Calculated properties

PBE predicts that Ru2Co2CuAl3 (P2/m) (+1.5% biaxial strain in the (001) plane) has a volume of 12.7 Å³/atom. PBE gives FeCoB2 (Pmn21, orthorhombic) (ε_biax = -1.5% in the (010) plane) a volume of 7.8 Å³/atom. PBE predicts that ScInN2 (P4/mmm) (+1.5% uniaxial strain along [001]) has a volume of 12.4 Å³/atom. In the lab, WO2 (P21/c) shows a volume of 11.09 Å³/atom (diffraction). rVV10 gives tungsten dioxide (P63/mmc, hexagonal) a volume of 11.8 Å³/atom. PBEsol predicts that MnFe2PtGe2 (P3m1, trigonal) has a volume of 13.1 Å³/atom. PBE predicts that In5Bi3 (I4/mcm, tetragonal) (uniaxial strain ε = +0.75% along [110]) has a volume of 29.6 Å³/atom. revPBE predicts that ScAlN2 (P4/mmm) (-1.2% biaxial strain in the (100) plane) has a volume of 10.1 Å³/atom. When TiO2 (P42/mnm) is measured, the volume is 10.41 Å³/atom (diffraction). revPBE predicts that rutile (titania) has a volume of 10.8 Å³/atom.